[r2SCAN+SOC] orthorhombic Zr3VC4 [#65], on the lattice of Zr3TaC4: theoretical energy gap = 0.00 eV
[PBEsol0] rhombohedral In3Al2P2Sb3 [#160]: theoretical energy gap = 1.00 eV
[HSE06] SnO2 [P1]: theoretical energy gap = 4.08 eV; vs lab value: SnO2 (rutile, P42/mnm): band gap 3.5 eV
[r²SCAN] Ba2Nb2O7 [C2/m]: theoretical energy gap = 4.81 eV
[N12] vacancy-ordered double perovskite Cs2ZrBr6: theoretical energy gap = 2.88 eV; vs lab value: Cs2ZrBr6 (Fm-3m): optical gap 3.76 eV (nanostructure, UV-visible absorption onset)
[DD-RSH-CAM] triclinic CsRb3H4Se4 [#1], -2% uniaxial strain along [100]: theoretical energy gap = 5.21 eV
[OFR2] Zr2AuAs4 [P-4m2]: theoretical energy gap = 0.00 eV
[r²SCAN] tetragonal Tl2ZnGeS4 [#121], on the lattice of Tl2CdGeS4: theoretical energy gap = 1.27 eV
[r²SCAN] hexagonal V4InC2Sb [#187]: theoretical energy gap = 0.00 eV
[HSE06] orthorhombic Cu2GaAlO4 [#51]: theoretical energy gap = 2.97 eV; vs lab value: CuAl0.5Ga0.5O2 (alloy, R-3m): band gap 2.84 eV (optical absorption)
[rVV10] rhombohedral InSbTe3 [#160], +3% shear strain between [1-100] and [0001]: theoretical energy gap = 0.00 eV
[r2SCAN-L] tetragonal Sr2Co2GaGe [#99] (remark: doubtful: it relaxed to a cell whose proportions differ from the given one's by over 8%): theoretical energy gap = 0.00 eV
[DD-r2SCANH+SOC] rhombohedral Ir4SeS3F4 [#160]: theoretical energy gap = 2.22 eV
[PBEsol] rhombohedral CsNO3 [#155]: theoretical energy gap = 3.08 eV
[HSE06] rhombohedral InAl4N5 [#166], -0.8% biaxial strain in the (0001) plane: theoretical energy gap = 4.29 eV; vs lab value: Al0.8In0.2N (alloy, P63mc): band gap 4.24 eV (film, along c, 300 K, spectroscopic ellipsometry)
[HSE06] tetragonal AgCdSbO4 [#82], on the lattice of AgZnSbO4: theoretical energy gap = 1.80 eV
[HSE03] trigonal SbSeBr [#156]: theoretical energy gap = 1.30 eV; vs lab value: SbSeBr (SbSI type, Pnma): band gap 1.84 eV
[HSEsol] rhombohedral Al2N [#166]: theoretical energy gap = 0.00 eV
[HISS] orthorhombic Ba2PbSrO4 [#65]: theoretical energy gap = 3.94 eV
[LAK] Y3GaSe2 [C2/m]: theoretical energy gap = 0.00 eV
[GFN1-xTB (tight binding)] tetragonal AgCu2I4 [#111]: theoretical energy gap = 0.00 eV
[HSE06] cubic Zn4OTe3 [#215], +1.5% biaxial strain in the (001) plane (remark: doubtful): theoretical energy gap = 0.48 eV
[r2SCAN0] BaBSe3 [P1], on the lattice of BaBS3: theoretical energy gap = 2.55 eV
[LAK] monoclinic LuTaO4 [#13], on the lattice of GaTaO4: theoretical energy gap = 4.77 eV
[LDA+SOC] tetragonal CrCu2Pd [#123]: theoretical energy gap = 0.00 eV
[HSE06+D3(BJ)] rhombohedral VSTe [#166]: theoretical energy gap = 0.00 eV
[HSE06] tetragonal La2Co2PbSi [#99]: theoretical energy gap = 0.00 eV
[HISS] orthorhombic YAgZrS4 [#74]: theoretical energy gap = 1.89 eV
[r2SCAN50] tetragonal BSi2P [#122], +2.4% uniaxial strain along [100], other dimensions held: theoretical energy gap = 2.87 eV
[HSE06] ZrHfS3Te [P3m1]: theoretical energy gap = 0.00 eV
[AM05] hexagonal Nb3In [#194]: theoretical energy gap = 0.00 eV; vs lab value: Nb3In (Pm-3n): band gap 0 eV (a metal, no gap)
[HSE06] trigonal Fr2ZnCdI6 [#164], on the lattice of Fr2MgZnI6: theoretical energy gap = 2.91 eV